DFT results

EAM (force field) predicts that Ti2NiAl8 [P4/mmm] has a B0 of 65 GPa. r2SCAN predicts that C15 HfV2 [Fd-3m] has a calculated bandgap of 0.00 eV. Measurements on it find a band gap of 0 eV (C15 Laves (MgCu2 type), a metal, no gap). LDA predicts that S3Se5W4 [P3m1] has a ΔEf of -0.74 eV per atom. r2SCAN gives AsI6Li2Tl [R-3] (+1% uniaxial strain along [0001]) a calculated lowest direct band-gap energy E_dir of 2.235 eV. HSE06 gives Al4FeTi3 [P4/mmm] a ΔEf of -0.29 eV per atom. PBEsol predicts that LaCuS2 [P3m1] has a lowest ω_opt(Γ) (< 0 if imaginary) of 73.22 cm⁻¹. PBEsol gives CuSi2Y3Zn3 [P-62m] a mean density of states in a window of roughly ±0.2 eV centred on EF of 0.287 states/eV per atom, a Voigt–Reuss–Hill shear modulus of 63.37 GPa, a VRH Young's modulus of 155.6 GPa, an elastic stiffness c11 of 154.3 GPa, an elastic stiffness c12 of 48.50 GPa and an elastic stiffness c13 of 71.76 GPa. r2SCAN predicts that BiInS3 [P21/m] (+1.6% biaxial strain in the (010) plane) has a lattice parameter a of 6.712 Å, a b of 3.869 Å, a ρ of 5.269 g/cm^3, a nearest-neighbor distance averaged over all atoms of 2.649 Å, a minimum distance from In to its nearest neighbors of 2.615 Å and a longest In bond length in the first coordination shell of 2.693 Å. r2SCAN predicts that Ge3Si5 [R3m] (+0.8% uniaxial strain along [0001]) (remark: without LO-TO splitting) has a highest optical phonon frequency at Γ of 494 cm⁻¹. GAM predicts that Ba4Pd4Se3Te [Imm2] has an atomic volume of 28.9 Å³/atom. Stillinger-Weber (force field) predicts that Hg5Se3Te2 [R3m] has a B0 of 47 GPa. HSE06 predicts that KLi2As [R-3m] has a calculated bandgap of 1.10 eV. r2SCAN gives C4Mo3Zr [I4/mmm] (on the lattice of ZrTa3C4) a mean density of states in a window of roughly ±0.2 eV centred on EF of 0.585 states/eV per atom. HSE06 predicts that HfIrMgZn [F-43m] (on the lattice of MgTiIrZn) has a lowest ω_opt(Γ) (< 0 if imaginary) of 130.5 cm⁻¹. B1WC gives Al2GaN3 [P-3m1] (+2% uniaxial strain along [11-20]) a calculated bandgap of 3.87 eV. Measurements on Al2GaN3 (alloy, P63mc) find a band gap of 4.87 eV (film, optical transmittance and reflectance). r2SCAN+D3(BJ)-ATM predicts that ZrVBi [I4/mmm] has a calculated bandgap of 0.00 eV. SOGGA11 predicts that BiLiSr [P63/mmc] has an optical extinction coefficient at a wavelength of 193 nm of 1.629. r2SCAN gives CHfInTa [P-3m1] (on the lattice of TaNbInC) a mean density of states in a window of roughly ±0.2 eV centred on EF of 0.270 states/eV per atom. PBEsol gives La2RhZnC [P4/mmm] a lowest ω_opt(Γ) (< 0 if imaginary) of 14.02 cm⁻¹. r2SCAN predicts that Cd2MgO4Zn [Pm] has a calculated bandgap of 0.96 eV. PBEsol+D3(BJ) predicts that Se [R-3] has an atomic volume of 22.5 Å³/atom. Measurements on it find a volume of 27.51 Å³/atom (diffraction). optB88-vdW predicts that Hf3Sb2Zr [C2/m] has a mean density of states in a window of roughly ±0.4 eV centred on EF of 0.660 states/eV per atom. SevenNet-0+D3(BJ) (machine-learned potential) gives ThOHCl [R-3m] (remark: without LO-TO splitting) a highest optical phonon frequency at Γ of 1454 cm⁻¹. r2SCAN gives CsIrO6Rb2 [Fm-3m] an average electron effective mass of 1.30 m0.